An isolated sheet of S2SeSn3Te3 was studied in PET-OMat-S (machine-learned potential), where its formation energy from the elements equals -0.20 eV per atom. Within MACE-MPA-0 (machine-learned potential), cubic Ba2O6PbSn (space group Fm-3m, No. 225) is found to have a formation energy from the elements of -2.07 eV per atom. Within rev-vdW-DF2, trigonal Mo2S8TaW (space group P3m1, No. 156) is found to have a formation energy from the elements of -1.05 eV per atom. Within DFT-PBE, monoclinic AuBi4CuSn4 (space group C2, No. 5) is found to have a formation energy from the elements of 0.02 eV per atom. Within PBE+D3(BJ), FeNbSe4 (space group Cm) is found to have a formation energy from the elements of -0.57 eV per atom. sinoite (N2OSi2) was studied in DFT (LDA), where its formation energy from the elements equals -1.96 eV per atom. Experiment gives it a formation enthalpy of -887.5 kJ/mol (sinoite, 298.15 K). Within DFT (LDA), monoclinic LuO8Ta2Y (space group P2, No. 3) (remark: doubtful: it includes the strain energy of another functional's geometry) is found to have a formation energy from the elements of -3.67 eV per atom. Within DFT-PBE, orthorhombic S3TaTl (space group Pnma, No. 62) is found to have a formation energy from the elements of -0.80 eV per atom. monoclinic ordered Hf0.5Ti0.5O2 (space group P21, No. 4) was studied in DFT-PBEsol, where its formation energy from the elements equals -3.28 eV per atom. In the lab, HfTiO4 (orthorhombic alpha-PbO2 type, disordered, Pbcn) shows a formation enthalpy of -2034 kJ/mol (powder, 298 K, oxide-melt solution calorimetry with tabulated oxide enthalpies). Within MS2, monoclinic Nb2O8ScY (space group P2, No. 3) (remark: doubtful: it includes the strain energy of another functional's geometry) is found to have a formation energy from the elements of -3.21 eV per atom. monoclinic GePdPtSi (space group P21/m, No. 11) was studied in DFT-PBE (remark: doubtful: it includes the strain energy of another functional's geometry), where its formation energy from the elements equals -0.52 eV per atom. Within PET-MAD-S 1.6 (machine-learned potential), tetragonal Br4K2Pd (space group P4/mmm, No. 123) is found to have a formation energy from the elements of -1.46 eV per atom. Experiment gives it a formation enthalpy of -1.346 eV/atom.